Simulation summary

| compound | symmetry | system | functional | remark | result | expt. |
|---|---|---|---|---|---|---|
| AgCaO4Sb | I-4, No. 82 | - | DFT-HSE06 | - | calculated band gap 2.90 eV | - |
| Ca3SeTe2 | Immm | - | vdW-DF3-opt2 | - | hole mass (harmonic mean over directions) 0.337 m_e | - |
| La2Pt2Zn | C2/m, No. 12 | - | PET-OMat-S (machine-learned potential) | - | volume 23.1 Å³ per atom | - |
| As3CdGeIn2Sb | Cm, No. 8 | - | DFT-r2SCAN | - | volume 28.4 Å³ per atom | - |
| Lu2S3 | Fddd, No. 70 | cell parameters taken from Y2S3 | HISS | - | calculated band gap 3.26 eV | unstrained Lu2S3 (R-3c): band gap 3.2 eV |
| GeO4Ti | Cmmm, No. 65 | under uniaxial strain of +1.5% in the [001] direction, other dimensions fixed | DFT-HSE06 | - | calculated smallest direct gap 2.810 eV | - |
| Ru2AuAl3 | Cmmm | - | DFT-r2SCAN | - | electron-phonon coupling constant λ 0.102; electrons' mean free path at 300 K 47.40 nm | - |
| L12 Cu3Pt | - | - | AM05+SOC | - | energy of formation -0.12 eV per atom | formation enthalpy -43.19 kJ/mol, or -0.1119 eV/atom (powder, direct synthesis calorimetry) |
| PbS | P21/m, No. 11 | at p = 3 GPa | DD-RSH-CAM | - | calculated smallest direct gap 1.157 eV | PbS (rocksalt, Fm-3m) at ambient pressure: smallest direct gap 0.41 eV (300 K) |
| SrZnAl2O5 | C2 | - | DFT-r2SCAN | - | mean distance from the Al site to its 3 nearest neighbours 1.766 Å | - |
| GeLiP | R3m, No. 160 | - | WC | - | volume 18.6 Å³ per atom | - |
| ordered Mg0.2Zn0.8S0.6Te0.4 | R3m, No. 160 | - | DFT-r2SCAN | - | lowest optical phonon at the zone centre (negative if imaginary) 27.94 cm⁻¹ | - |
| In3VZr2 | R-3m, No. 166 | - | PBEsol+SOC | - | net moment 0.17 μB per atom | - |
| ordered Ga0.5Al0.5P0.75Sb0.25 | Cmm2, No. 35 | - | DFT-r2SCAN | - | calculated band gap 0.87 eV | - |
| F6MgPb | R-3, No. 148 | - | DFT-HSE06 | - | lowest optical phonon at the zone centre (negative if imaginary) 83.17 cm⁻¹ | - |
| Ta3Zn | Pm-3n, No. 223 | - | PET-OMat-S (machine-learned potential) | - | lowest optical phonon at the zone centre (negative if imaginary) 51.57 cm⁻¹ | - |
| AlAsGa2Se3 | Cm, No. 8 | - | DFT-PBEsol | - | volume 24.0 Å³ per atom | - |
| Sr4BrCl7 | Pm | - | DFT (LDA) | doubtful | hole mass (harmonic mean over directions) 1.262 m_e | - |
| BeN2Sr2 | I4/mmm, No. 139 | - | DFT-PBEsol | doubtful | static permittivity 17.8 | - |
| MoVIr2 | P4/mmm | - | DFT-PBEsol | - | energy of formation -0.40 eV per atom | - |
| Ni2YZr2 | I4/mmm, No. 139 | - | DFT-HSE06 | - | calculated band gap 0.00 eV | - |
| H4PtSr2 | I4/mmm, No. 139 | - | DFT-r2SCAN | - | mean electron mass 0.39 electron masses | - |
| SnVZr | I4/mmm, No. 139 | - | SOGGA11 | - | energy of formation -0.43 eV per atom | - |
| AgAsTe2Y2 | I-4m2, No. 119 | - | PET-MAD-S 1.6 (machine-learned potential) | - | shear modulus (Hill average) 6.57 GPa; Young's modulus (Hill average) 18.73 GPa; elastic constant C11 58.60 GPa; elastic constant C12 33.26 GPa; elastic constant C13 39.66 GPa; elastic constant C33 43.53 GPa | - |